Cu3Ge (space group Pm-3m), shear strain of +2.25% between the [001] and [110] directions by hybrid DFT (HSE06) => calculated E_gap 0.00 eV
HfZr3O8 (space group C2/m) by PET-OMat-S (machine-learned potential) => average volume per atom 13.0 A^3/atom
ZnLaGe (space group P6_3/mmc) by DFT (PBEsol) => average volume per atom 22.3 A^3/atom
Pd3Ni3Ag2AuIn6 (space group R3) by r2SCAN+rVV10 => ΔHf -0.26 eV atom⁻¹
Cu2Ni7 (space group P-31m), under 8 GPa by MEAM (force field) => average volume per atom 10.7 A^3/atom
GaZnRuIr (space group F-43m), (110) in-plane biaxial strain of +1% by DFT (LDA) => DOS near EF (about ±0.2 eV) 0.957 states/eV per atom, Fermi velocity averaged over the Fermi surface 4.267 10⁵ m/s
CoFeSc (space group Imma) by DFT (r2SCAN) => average volume per atom 14.2 A^3/atom
C26H16Se2 (space group P2_1/c) by r2SCAN+D3(BJ) => hole effective mass (harmonic mean over directions) 2.904 m_e
KClF6 (space group R-3m), -0.8% biaxial strain in the (11-20) plane by hybrid DFT (HSE06) => strain perpendicular to the (11-20) plane 0.628 %
Co4CO (space group Fdd2), in the unit cell of Co4CN by DFT (PBEsol) => calculated E_gap 0.00 eV
Hg2Rb2Cs2PAs (space group Pm) by DFT (LDA) => calculated E_gap 0.00 eV
BiPd6As (space group R-3m), uniaxial strain ε = +0.75% along [0001] by DFT (PBEsol) => calculated E_gap 0.00 eV
Ag3Ga (space group P6_3/mmc) by vdW-DF2 => DOS near EF (about ±0.2 eV) 0.375 states/eV per atom
AgPt6Sc (space group P4/mmm) by hybrid DFT (HSE06) => DOS near EF (about ±0.2 eV) 0.749 states/eV per atom
CuO (space group R3m) by DFT (PBEsol) => average volume per atom 11.0 A^3/atom [measured: CuO (C2/c): volume = 10.11 Å³/atom (diffraction)]
Pb2Cu2YBa (space group P-3m1) by DFT (PBEsol) => average volume per atom 25.4 A^3/atom
Ir3Si (space group I4/mcm), +1.5% biaxial strain in the (001) plane by DFT (PBEsol) => average volume per atom 13.8 A^3/atom
Zr3Se2 (space group I4/mmm), under 3 GPa by r2SCAN+D3(BJ) => DOS near EF (about ±0.2 eV) 0.348 states/eV per atom
In3FeZr2 (space group P6_3/mmc) by MACE-MPA-0 (machine-learned potential) (remark: not the ground state; without LO-TO splitting) => ω_max(Γ) 253 1/cm
C4H10N2O4 (space group Pccn), (010) in-plane biaxial strain of -2% by r2SCAN+D3(BJ)-ATM => strain-induced change in total energy 0.615 meV/atom, mean in-plane stress σ∥ (positive = tensile) -0.615 GPa
Zn2SnGeN4 (space group Pmn21), +2.25% biaxial strain in the (010) plane, other dimensions held by PET-MAD-S 1.6 (machine-learned potential) => strain-induced change in total energy 14.71 meV/atom, mean in-plane stress σ∥ (positive = tensile) 8.072 GPa
Mo4SSe3Te4 (space group Cm), under 4 GPa by r2SCAN+rVV10 => calculated smallest direct gap 1.067 eV
Ni2PtCo (space group I-4m2) by DFT (PBEsol) => ΔHf -0.06 eV atom⁻¹
TiZnCu2S2Se2 (space group Ama2) by optPBE-vdW => DOS near EF (about ±0.4 eV) 0.471 states/eV per atom, electron spin polarization in an energy window around EF 21.95 %, maximum local spin moment 0.283 Bohr magnetons
Sr2AsI (space group R-3m) by DFT (PBEsol) => elastic constant C13 17.95 GPa, elastic constant C33 42.94 GPa, elastic constant C44 18.17 GPa, Hill-averaged Poisson ratio 0.245, longitudinal sound velocity vl (polycrystalline) 3.440 km s⁻¹, polycrystalline transverse sound velocity 2.000 km s⁻¹
Al4Ir3Co2 (space group Pmmm), 120° spin-spiral state by DFT (PBEsol) => maximum local spin moment 1.758 Bohr magnetons
InMnHf2 (space group P4/mmm) by DFT (PBEsol) => bulk modulus 123 GPa
Al4B3N3As4 (space group R3m) by DFT (PBEsol) => ΔHf -0.17 eV atom⁻¹
C10H4F2O2S (space group Pnma), under 1.5 GPa by TASK => calculated E_gap 3.94 eV
SnZn2GeAs4 (space group Aem2) by PET-OMat-S (machine-learned potential) => average volume per atom 25.1 A^3/atom
CoRuZrHf (space group F-43m) by DFT (r2SCAN) => Debye temperature from elastic constants 348.9 K
Cr4CP3 (space group C2), under 8 GPa by DFT (r2SCAN) => average volume per atom 10.4 A^3/atom